Calculated properties

CuNb (Pm-3m) by WC -> volume 14.8 Å³ per atom
intermetallic MgPt<sub>2</sub>Ga (Fm-3m) by DFT-LDA -> volume 14.5 Å³ per atom
intermetallic Tl<sub>2</sub>InBi<sub>3</sub> (P4/mmm) by DFT (r2SCAN) -> volume 31.5 Å³ per atom
Fe3Pt2Pd (P4/mmm), spins parallel by DFT (r2SCAN) -> volume 13.9 Å³ per atom
zirconium gallium nitride Zr<sub>3</sub>GaN (Cmcm), +2% uniaxial strain parallel to [001] by DFT (r2SCAN) -> volume 17.3 Å³ per atom
Bi<sub>4</sub>SeTe<sub>5</sub> (Imm2) by DFT (PBEsol) -> volume 31.5 Å³ per atom
intermetallic VNbFe<sub>4</sub> (F-43m) by DFT (r2SCAN) -> volume 13.1 Å³ per atom
Ti3MoN4 (R-3m), +2% biaxial strain in the (0001) plane by MACE-MPA-0 (machine-learned potential) -> volume 9.9 Å³ per atom
intermetallic Y<sub>3</sub>Pt<sub>2</sub>Au<sub>3</sub> (P-62m) by BEEF-vdW -> volume 22.1 Å³ per atom
zinc vanadium selenide ZnV<sub>2</sub>Se<sub>4</sub> (C2/m) by PET-OMAD-S (machine-learned potential) -> volume 17.8 Å³ per atom
Ni2GeS4 (Fd-3m), -1.5% biaxial strain in the (001) plane by PET-OMat-S (machine-learned potential) -> volume 17.1 Å³ per atom
intermetallic CrMnPt<sub>6</sub> (P4/mmm), (110)-plane biaxial strain: +1% by DFT (r2SCAN) -> volume 15.1 Å³ per atom
ruthenium telluride Ru<sub>3</sub>Te<sub>4</sub> (R-3m) by r²SCAN+rVV10 -> volume 23.2 Å³ per atom
scheelite-type TcKO<sub>4</sub> by DFT (PBEsol) -> volume 16.8 Å³ per atom; vs lab value: volume 16.99 Å³/atom (diffraction)
ZnMg<sub>3</sub>SeS<sub>2</sub>Te (C2) by DFT (r2SCAN) -> volume 25.0 Å³ per atom
KScS2 (P63/mmc) by DFT (PBEsol) -> volume 22.3 Å³ per atom; vs lab value: KScS2 (R-3m): volume 22.76 Å³/atom (292 K, diffraction)
Ti3Nb2V2N7 (R3m), at 5 GPa by DFT (r2SCAN) -> volume 9.5 Å³ per atom
intermetallic FeCo<sub>2</sub>Rh (I-4m2) by DFT (PBEsol) -> volume 11.5 Å³ per atom
intermetallic Mg<sub>2</sub>Au<sub>2</sub>Ga (Immm), (010)-plane biaxial strain: +3% by mBEEF -> volume 19.2 Å³ per atom
rubidium yttrium thallium selenide RbY<sub>2</sub>TlSe<sub>4</sub> (P-6m2), (11-20)-plane biaxial strain: -1% by MACE-MPA-0 (machine-learned potential) -> volume 30.4 Å³ per atom
SrMnSi (P4/nmm) by SevenNet-0 (machine-learned potential) -> volume 25.7 Å³ per atom
VBr2Cl (Ama2) by r²SCAN+rVV10 -> volume 26.4 Å³ per atom
Ni6PtPd (Cm) by DFT (r2SCAN) -> volume 11.8 Å³ per atom
CoNi2In3 (P-3m1) by DFT (PBEsol) -> volume 14.8 Å³ per atom
Yb2AgAuIn4 (Amm2), -3% uniaxial strain along [010] by MACE-MPA-0 (machine-learned potential) -> volume 24.2 Å³ per atom
intermetallic VFeCoRh (Pmmm) by DFT (r2SCAN) (remark: doubtful) -> volume 12.5 Å³ per atom
intermetallic La<sub>3</sub>Pt<sub>2</sub>AuIn<sub>3</sub> (P-62m) by DFT (PBEsol) -> volume 23.6 Å³ per atom
gallium antimonide GaSb (Pa-3), (111)-plane biaxial strain: -0.8% by PET-OMAD-S (machine-learned potential) -> volume 25.8 Å³ per atom
hafnium niobium sulfide HfNbS<sub>4</sub> (P-3m1), +2.4% uniaxial strain parallel to [1-100] by r²SCAN+rVV10 -> volume 21.2 Å³ per atom
mercury lead tin sulfide HgPb<sub>2</sub>SnS<sub>4</sub> (Cmmm) by DFT (r2SCAN) -> volume 24.8 Å³ per atom
intermetallic Cu<sub>3</sub>Co<sub>4</sub>Ni<sub>5</sub> (Pmm2), 5 GPa by EAM (force field) -> volume 10.9 Å³ per atom
titanium germanide TiGe<sub>3</sub> (Cmcm) by hybrid DFT (HSE06) -> volume 16.6 Å³ per atom